Calculated properties

According to DFT-HSE06, Pt<sub>5</sub>InGe (space group #123) has a volume of 16.3 Å³/atom.
Experiment gives unstrained Cr3C2 (Pnma) a volume of 8.98 Å³/atom (diffraction). According to DFT-HSE06, Cr<sub>3</sub>C<sub>2</sub> (space group #63) (-1.2% uniaxial strain along [010]) has a volume of 8.5 Å³/atom.
At the DFT-r2SCAN level, RbY<sub>2</sub>TlSe<sub>4</sub> (space group #187) shows a volume of 29.9 Å³/atom.
At the DFT-PBEsol level, LaBiO<sub>2</sub> (space group #166) shows a volume of 20.6 Å³/atom.
According to PBEsol+U, TlNiAlF6 (space group P312) (+2.4% biaxial strain in the (0001) plane) has a volume of 15.4 Å³/atom.
At the r²SCAN+D3(BJ) level, CuBiSb (space group I4mm) shows a volume of 23.5 Å³/atom.
At the DFT-PBEsol level, Ti2VNi3 (space group R-3m) (-1% uniaxial strain along [1-100]) shows a volume of 12.6 Å³/atom.
At the BEEF-vdW level, double perovskite Cs<sub>2</sub>KBiBr<sub>6</sub> shows a volume of 44.9 Å³/atom.
According to DFT-r2SCAN, Pb4SSeTe2 (space group C2/m) has a volume of 31.3 Å³/atom.
At the DFT-PBEsol level, Rh<sub>3</sub>Ag<sub>2</sub> (space group #166) shows a volume of 14.6 Å³/atom.
At the rVV10 level, Xe (space group #229) (at 1.5 GPa) shows a volume of 47.3 Å³/atom.
According to rVV10, C<sub>5</sub>RuSe<sub>5</sub> (space group #15) has a volume of 25.1 Å³/atom.
At the LAK level, Ta<sub>3</sub>V<sub>3</sub>N<sub>10</sub> (space group #38) shows a volume of 12.1 Å³/atom.
According to DFT-r2SCAN, SrAu<sub>5</sub>Zn (space group #119) has a volume of 19.7 Å³/atom.
At the SevenNet-l3i5 (machine-learned potential) level, SrAgO2 (space group P4/mmm) shows a volume of 15.5 Å³/atom.
According to DFT (LDA), Ni<sub>3</sub>AuIn<sub>2</sub> (space group #191) (-0.8% biaxial strain in the (0001) plane) has a volume of 15.7 Å³/atom.
According to DFT-PBEsol, K<sub>2</sub>TeAt<sub>6</sub> (space group #87) has a volume of 43.1 Å³/atom.
Experimentally, unstrained C5H6N2O5 (P-1) has a volume of 9.51 Å³/atom (298 K, diffraction). At the r²SCAN+D3(BJ) level, C5H6N2O5 (space group P-1) (+2.4% biaxial strain in the (001) plane) shows a volume of 9.2 Å³/atom.
At the r²SCAN+D3(BJ) level, WMo3S4Se2Te2 (space group P3m1) (P3m1 order with 4% unlike pairs) shows a volume of 20.2 Å³/atom.
According to rev-vdW-DF2, SnBr<sub>2</sub>I<sub>2</sub> (space group #15) (at 0.5 GPa) has a volume of 38.1 Å³/atom.
At the SevenNet-0 (machine-learned potential) level, Ba3SnS4 (space group Pmm2) shows a volume of 32.1 Å³/atom.
At the DFT-PBEsol level, Pd<sub>8</sub>TeSe (space group #5) (-1% biaxial strain in the (001) plane) shows a volume of 15.5 Å³/atom.
At the DFT-r2SCAN level, CdSr<sub>2</sub>RhO<sub>5</sub> (space group #71) (-0.75% biaxial strain in the (001) plane) shows a volume of 14.0 Å³/atom.
When unstrained InTe (Fm-3m) is measured, the volume is 29.22 Å³/atom (diffraction). According to DFT-HSE06, InTe (space group Fm-3m) (+2% uniaxial strain along [110]) has a volume of 30.1 Å³/atom.